compound; space group; case; lab value; theory; result
CoPtF6; #148; pressure: 3 GPa; CoPtF6 (LiSbF6 type, R-3) at ambient pressure: a = 5, c = 13.82 Å (powder), density = 6.09 g/cm³ (powder); r²SCAN; "lattice constant a 4.851 Å; lattice constant c 13.62 Å; density 6.606 g/cm³; mean distance to the nearest neighbour 1.956 Å; mean distance from the Pt site to its 6 nearest neighbours 1.952 Å"
LaRuP; #129; -; -; r²SCAN; volume 22 Å³/atom
CrNi2; #194; using the CrRh2 cell parameters; -; PBEsol; "mean distance to the nearest neighbour 2.532 Å; mean distance from the Ni site to its 12 nearest neighbours 2.648 Å"
Na2Cu2ZrTe4; C2/m; -; -; SevenNet-0 (machine-learned potential); volume 26 Å³/atom
CaLa2Te3; P-3m1; -; -; OFR2; volume 32 Å³/atom
Hg5S4Te; #156; -; -; PBEsol; volume 27 Å³/atom
MgHg4STe4; #44; -; -; SOGGA; volume 32 Å³/atom
YHfPt4Al2; #187; -; -; r²SCAN; resistivity at 300 K 22 μΩ cm
VTaP2; Imm2; on the lattice of VMoP2; -; optB88-vdW; "density of states within about 0.2 eV of the Fermi level 0.224 states/eV per atom; mean Fermi velocity 2.697 10⁵ m/s"
ScWO4; #65; -; -; PBEsol; formation energy -2.7 eV/atom
TlPbTeBr; #160; -; -; r²SCAN; computed band gap 1.3 eV
Ba3In2O6; #139; -; volume = 17.29 Å³/atom (diffraction); HSE12; volume 17 Å³/atom